Calculated properties

hafnium titanium niobium carbide HfTi7Nb8C16 (P-1, #2) by r2SCAN => V/N 10.9 A^3/atom
Pr7UN8 (Fm-3m) by r2SCAN+rVV10 => V/N 17.0 A^3/atom
Y16C7BiS8 (P-1) by HSE06 => V/N 19.8 A^3/atom
yttrium aluminum ruthenium oxide Y16Al15RuO48 (P-1, #2) by r2SCAN0 => V/N 10.1 A^3/atom
Fe4Ni15Sn intermetallic (P4/mmm, #123) by r2SCAN => V/N 11.2 A^3/atom
YSc2Te (Cmcm) by r2SCAN => V/N 25.6 A^3/atom
iron chromium germanide Fe2CrGe (Fm-3m, #225) by r2SCAN => V/N 12.0 A^3/atom
ScSe2S (P21/m) by r2SCAN+rVV10 => V/N 22.2 A^3/atom
yttrium carbide Y3C (C2/m, #12) by rev-vdW-DF2 => V/N 24.9 A^3/atom
fcc Fe23B6 by r2SCAN => V/N 10.5 A^3/atom; vs experiment: volume = 10.74 Å³/atom (diffraction)
Gd2CoGe2 (C2/m) by r2SCAN => V/N 20.4 A^3/atom
MnTaO4 (I41md) by r2SCAN => V/N 11.1 A^3/atom
lithium silver aluminum sulfide LiAg7Al8S16 (I-4, #82) by r2SCAN => V/N 21.0 A^3/atom
Y3RuCu2 (P-3m1) by r2SCAN => V/N 20.3 A^3/atom
α-SrCN2 by r2SCAN+rVV10 => V/N 16.4 A^3/atom; vs experiment: SrCN2 (R-3m): volume = 17.12 Å³/atom (293 K, diffraction)
copper cobalt oxide Cu2CoO4 (Fd-3m, #227) by r2SCAN+U+rVV10 => V/N 10.0 A^3/atom
Ti4SiN3 (P6_3/mmc, #194) by r2SCAN => V/N 10.9 A^3/atom
CoLaSbO (P4/nmm, #129) by r2SCAN => V/N 19.5 A^3/atom
yttrium cobalt telluride Y12Co6Te (Im-3, #204) by r2SCAN => V/N 24.4 A^3/atom
sodium silver aluminum selenide NaAgAl2Se4 (I-4, #82) by r2SCAN => V/N 25.4 A^3/atom
Hg12Sn (Im-3) by r2SCAN+rVV10 => V/N 24.8 A^3/atom
strontium nickel oxide SrNi4O8 (R-3m, #166) by r2SCAN => V/N 12.7 A^3/atom
scandium zirconium antimonide ScZr3Sb2 (P4/nmm, #129) by r2SCAN => V/N 22.8 A^3/atom
potassium silver niobium sulfide K2AgNbS4 (Fddd, #70) by r2SCAN => V/N 28.0 A^3/atom; vs experiment: volume = 27.62 Å³/atom (diffraction)
zirconium iron antimonide Zr5FeSb3 (P6_3/mcm, #193), ISPIN = 1 by r2SCAN => V/N 20.8 A^3/atom
TaTi8AlCa10Si10O50 (P-1, #2) by r2SCAN => V/N 11.5 A^3/atom
BaFe2Al9 (P6/mmm) by r2SCAN => V/N 18.1 A^3/atom
Ag4TeSe (P21) by r2SCAN => V/N 23.2 A^3/atom
Ac2ZnIn intermetallic (Fm-3m, #225) by r2SCAN => V/N 32.7 A^3/atom
hafnium tin oxide HfSnO4 (Cmmm, #65) by HSE06 => V/N 12.3 A^3/atom
Ag2SiO3 (P2_12_12_1, #19) by r2SCAN+rVV10 => V/N 13.2 A^3/atom; vs experiment: volume = 13.35 Å³/atom (diffraction)
Er2Ni2In intermetallic (Cmmm, #65) by r2SCAN => V/N 19.6 A^3/atom